Pr2BiO2 (I4/mmm): calculated and measured properties

Lattice constant c
- lab: 13.7 Å (powder)
- calculated, PBEsol: 13.23 Å

Lattice constant a
- lab: 4.014 Å (powder)
- calculated, PBEsol: 3.944 Å